Within r2SCAN+rVV10, Sn2TiS6 (space group P-31m) is found to have an elastic stiffness coefficient c13 of 11.69 GPa, an elastic stiffness coefficient c33 of 30.63 GPa, an elastic stiffness coefficient c44 of 9.16 GPa and a Hill-averaged Poisson ratio of 0.253. tetragonal ordered Ba0.25Sr0.75S (space group P4/mmm, No. 123) was studied in AM05, where its elastic stiffness coefficient c13 equals 17.43 GPa, its elastic stiffness coefficient c33 equals 115.3 GPa, its elastic stiffness coefficient c44 equals 23.34 GPa, its Hill-averaged Poisson ratio equals 0.241, its aggregate compressional wave velocity VP equals 4.894 km/s and its polycrystalline shear wave velocity equals 2.859 km/s. tetragonal Co6TiTaSc4 (space group I4/mmm, No. 139) was studied in DFT-r2SCAN (remark: doubtful), where its elastic stiffness coefficient c13 equals 71.09 GPa, its elastic stiffness coefficient c33 equals 230.8 GPa, its elastic stiffness coefficient c44 equals 72.82 GPa, its maximum spin magnetic moment on a single atom equals 1.248 μ_B, its Hill-averaged Poisson ratio equals 0.249 and its aggregate compressional wave velocity VP equals 5.709 km/s. Within r2SCAN+D3(BJ), 1T-HfTe2 (space group P-3m1, No. 164) is found to have an elastic stiffness coefficient c13 of 8.42 GPa, an elastic stiffness coefficient c33 of 32.87 GPa, an elastic stiffness coefficient c44 of 13.24 GPa and a Hill-averaged Poisson ratio of 0.190. Measurements on TiSe2 (P-3m1) find a C33 of 39 GPa and a C44 of 14.3 GPa (trigonal, single crystal, inelastic neutron scattering). Within r2SCAN+D3(BJ), 1T-TiSe2 is found to have an elastic stiffness coefficient c13 of 14.13 GPa, an elastic stiffness coefficient c33 of 40.64 GPa, an elastic stiffness coefficient c44 of 15.27 GPa and a Hill-averaged Poisson ratio of 0.218. Within DFT-HSE06, rhombohedral CoTaSi (space group R-3m, No. 166) is found to have an elastic stiffness coefficient c13 of 130.8 GPa, an elastic stiffness coefficient c33 of 363.9 GPa, an elastic stiffness coefficient c44 of 115.5 GPa, a Hill-averaged Poisson ratio of 0.272, an aggregate compressional wave velocity VP of 5.890 km/s and a polycrystalline shear wave velocity of 3.296 km/s. Within DFT-r2SCAN, hexagonal AlPdGd is found to have an elastic stiffness coefficient c13 of 85.72 GPa, an elastic stiffness coefficient c33 of 142.2 GPa, an elastic stiffness coefficient c44 of 48.70 GPa, a maximum spin magnetic moment on a single atom of 7.193 μ_B, a Hill-averaged Poisson ratio of 0.336 and an aggregate compressional wave velocity VP of 4.253 km/s. trigonal Sn2Pb3MgTe6 (space group P3m1, No. 156) was studied in DFT-PBEsol, where its elastic stiffness coefficient c13 equals 35.80 GPa, its elastic stiffness coefficient c33 equals 68.36 GPa, its elastic stiffness coefficient c44 equals 39.14 GPa, its Hill-averaged Poisson ratio equals 0.264, its aggregate compressional wave velocity VP equals 3.344 km/s and its polycrystalline shear wave velocity equals 1.893 km/s. tetragonal GaCuSiTe4 (space group I-4, No. 82) was studied in DFT-r2SCAN, where its elastic stiffness coefficient c13 equals 30.75 GPa, its elastic stiffness coefficient c33 equals 55.93 GPa, its elastic stiffness coefficient c44 equals 32.34 GPa, its Hill-averaged Poisson ratio equals 0.250, its aggregate compressional wave velocity VP equals 3.499 km/s and its polycrystalline shear wave velocity equals 2.020 km/s. Within rev-vdW-DF2, rhombohedral Y2SSe2 (space group R3m, No. 160) is found to have an elastic stiffness coefficient c13 of 13.47 GPa, an elastic stiffness coefficient c33 of 36.88 GPa, an elastic stiffness coefficient c44 of 7.65 GPa and a Hill-averaged Poisson ratio of 0.279. Within DFT-HSE06, tetragonal CoLaSiP (space group P4/nmm, No. 129) is found to have an elastic stiffness coefficient c13 of 56.64 GPa, an elastic stiffness coefficient c33 of 166.6 GPa, an elastic stiffness coefficient c44 of 35.34 GPa, a maximum spin magnetic moment on a single atom of 0.897 μ_B, a Hill-averaged Poisson ratio of 0.266 and an aggregate compressional wave velocity VP of 5.438 km/s. Within HSE06+D3, COS (space group R3m) is found to have an elastic stiffness coefficient c13 of 0.85 GPa, an elastic stiffness coefficient c33 of 21.69 GPa, an elastic stiffness coefficient c44 of 1.49 GPa and a Hill-averaged Poisson ratio of 0.280. Within DFT-r2SCAN, rhombohedral Zn2Hg2BeSe5 (space group R3m, No. 160) is found to have an elastic stiffness coefficient c13 of 40.59 GPa, an elastic stiffness coefficient c33 of 122.7 GPa, an elastic stiffness coefficient c44 of 18.17 GPa, a Hill-averaged Poisson ratio of 0.339, an aggregate compressional wave velocity VP of 3.673 km/s and a polycrystalline shear wave velocity of 1.814 km/s. Within DFT-r2SCAN, rhombohedral Ni4Mo (space group R-3m, No. 166) is found to have an elastic stiffness coefficient c13 of 123.0 GPa, an elastic stiffness coefficient c33 of 388.0 GPa, an elastic stiffness coefficient c44 of 86.16 GPa, a maximum spin magnetic moment on a single atom of 0.808 μ_B, a Hill-averaged Poisson ratio of 0.348 and an aggregate compressional wave velocity VP of 5.764 km/s. HgZn6Se7 (space group R3m) was studied in DFT-r2SCAN, where its elastic stiffness coefficient c13 equals 38.43 GPa, its elastic stiffness coefficient c33 equals 116.9 GPa, its elastic stiffness coefficient c44 equals 22.99 GPa, its Hill-averaged Poisson ratio equals 0.314, its aggregate compressional wave velocity VP equals 4.118 km/s and its polycrystalline shear wave velocity equals 2.144 km/s. Within DFT-PBEsol, tetragonal Al2PdFe (space group P4/mmm, No. 123) is found to have an elastic stiffness coefficient c13 of 127.4 GPa, an elastic stiffness coefficient c33 of 289.6 GPa, an elastic stiffness coefficient c44 of 113.6 GPa, a Hill-averaged Poisson ratio of 0.265, an aggregate compressional wave velocity VP of 6.708 km/s and a polycrystalline shear wave velocity of 3.792 km/s. hexagonal GaCr3C2 (space group P63/mmc, No. 194) was studied in DFT-r2SCAN, where its elastic stiffness coefficient c13 equals 95.57 GPa, its elastic stiffness coefficient c33 equals 318.9 GPa, its elastic stiffness coefficient c44 equals 106.2 GPa, its maximum spin magnetic moment on a single atom equals 1.881 μ_B, its Hill-averaged Poisson ratio equals 0.243 and its aggregate compressional wave velocity VP equals 7.176 km/s. tetragonal NiOs2W (space group P4/mmm, No. 123) was studied in DFT-PBEsol, where its elastic stiffness coefficient c13 equals 280.8 GPa, its elastic stiffness coefficient c33 equals 512.2 GPa, its elastic stiffness coefficient c44 equals 229.4 GPa, its Hill-averaged Poisson ratio equals 0.276, its aggregate compressional wave velocity VP equals 5.605 km/s and its polycrystalline shear wave velocity equals 3.117 km/s. NiAs-type PtSb was studied in DFT-r2SCAN, where its elastic stiffness coefficient c13 equals 99.25 GPa, its elastic stiffness coefficient c33 equals 247.0 GPa, its elastic stiffness coefficient c44 equals 25.57 GPa, its Hill-averaged Poisson ratio equals 0.387, its aggregate compressional wave velocity VP equals 3.810 km/s and its polycrystalline shear wave velocity equals 1.636 km/s. Within DFT-PBEsol, trigonal PbInScCl6 (space group P312, No. 149) (lattice parameters set to ScInPbBr6 values) is found to have an elastic stiffness coefficient c13 of 2.64 GPa, an elastic stiffness coefficient c33 of 6.63 GPa, an elastic stiffness coefficient c44 of 2.33 GPa and a Hill-averaged Poisson ratio of 0.398. Within DFT-r2SCAN, hexagonal Ga4SiC4 (space group P63mc, No. 186) is found to have an elastic stiffness coefficient c13 of 52.23 GPa, an elastic stiffness coefficient c33 of 280.2 GPa, an elastic stiffness coefficient c44 of 104.3 GPa, a Hill-averaged Poisson ratio of 0.197, an aggregate compressional wave velocity VP of 7.592 km/s and a polycrystalline shear wave velocity of 4.665 km/s. Within DFT-PBEsol, rhombohedral GeTeF6 (space group R-3, No. 148) is found to have an elastic stiffness coefficient c13 of 53.50 GPa, an elastic stiffness coefficient c33 of 68.20 GPa, an elastic stiffness coefficient c44 of 41.96 GPa, a Hill-averaged Poisson ratio of 0.348, an aggregate compressional wave velocity VP of 5.052 km/s and a polycrystalline shear wave velocity of 2.436 km/s. tetragonal Al2CoTi (space group P4/mmm, No. 123) was studied in DFT-r2SCAN, where its elastic stiffness coefficient c13 equals 112.9 GPa, its elastic stiffness coefficient c33 equals 202.7 GPa, its elastic stiffness coefficient c44 equals 137.5 GPa, its Hill-averaged Poisson ratio equals 0.231, its aggregate compressional wave velocity VP equals 7.539 km/s and its polycrystalline shear wave velocity equals 4.458 km/s. SrYFe2O5 (space group P4/mmm) was studied in DFT-PBEsol, where its elastic stiffness coefficient c13 equals 61.86 GPa, its elastic stiffness coefficient c33 equals 173.9 GPa, its elastic stiffness coefficient c44 equals 61.06 GPa, its maximum spin magnetic moment on a single atom equals 2.735 μ_B, its Hill-averaged Poisson ratio equals 0.259 and its aggregate compressional wave velocity VP equals 6.293 km/s. Within DFT-HSE06, tetragonal CoAu2MgC (space group P4/mmm, No. 123) (remark: doubtful: the run may have ended in a false, metastable or unconverged electronic or spin state) is found to have an elastic stiffness coefficient c13 of 62.71 GPa, an elastic stiffness coefficient c33 of 240.6 GPa and an elastic stiffness coefficient c44 of 16.07 GPa. Within HSEsol+SOC, tetragonal Al2CdZr (space group P4/mmm, No. 123) is found to have an elastic stiffness coefficient c13 of 57.71 GPa, an elastic stiffness coefficient c33 of 202.2 GPa, an elastic stiffness coefficient c44 of 72.44 GPa, a Hill-averaged Poisson ratio of 0.220, an aggregate compressional wave velocity VP of 5.926 km/s and a polycrystalline shear wave velocity of 3.552 km/s. PdCu2Ag (space group P4/mmm) was studied in DFT (LDA), where its elastic stiffness coefficient c13 equals 170.8 GPa, its elastic stiffness coefficient c33 equals 191.7 GPa, its elastic stiffness coefficient c44 equals 95.21 GPa, its Hill-averaged Poisson ratio equals 0.368, its aggregate compressional wave velocity VP equals 4.806 km/s and its polycrystalline shear wave velocity equals 2.195 km/s. Within DFT-r2SCAN, tetragonal ordered Fe3Ga0.5In0.5 (space group P4/mmm, No. 123) is found to have an elastic stiffness coefficient c13 of 128.7 GPa, an elastic stiffness coefficient c33 of 169.7 GPa, an elastic stiffness coefficient c44 of 112.1 GPa, a maximum spin magnetic moment on a single atom of 2.695 μ_B and a Hill-averaged Poisson ratio of 0.342. Within DFT-PBEsol, LiBrI6 (space group R-3m) is found to have an elastic stiffness coefficient c13 of 13.78 GPa, an elastic stiffness coefficient c33 of 19.05 GPa, an elastic stiffness coefficient c44 of 14.83 GPa, a Hill-averaged Poisson ratio of 0.342, an aggregate compressional wave velocity VP of 2.404 km/s and a polycrystalline shear wave velocity of 1.179 km/s. tetragonal Pd6MnNb (space group P4/mmm, No. 123) (P = 10 GPa) was studied in DFT-HSE06, where its elastic stiffness coefficient c13 equals 179.6 GPa, its elastic stiffness coefficient c33 equals 316.1 GPa, its elastic stiffness coefficient c44 equals 128.2 GPa, its maximum spin magnetic moment on a single atom equals 4.496 μ_B, its Hill-averaged Poisson ratio equals 0.304 and its aggregate compressional wave velocity VP equals 5.665 km/s. MgSn4Se5 (space group I4/m) was studied in DFT-r2SCAN, where its elastic stiffness coefficient c13 equals 11.13 GPa, its elastic stiffness coefficient c33 equals 115.1 GPa, its elastic stiffness coefficient c44 equals 6.92 GPa and its Hill-averaged Poisson ratio equals 0.305. tetragonal BiGaPt2Hf2 (space group P-4m2, No. 115) was studied in DFT-r2SCAN, where its elastic stiffness coefficient c13 equals 114.2 GPa, its elastic stiffness coefficient c33 equals 216.5 GPa, its elastic stiffness coefficient c44 equals 68.70 GPa, its Hill-averaged Poisson ratio equals 0.317, its aggregate compressional wave velocity VP equals 4.108 km/s and its polycrystalline shear wave velocity equals 2.126 km/s.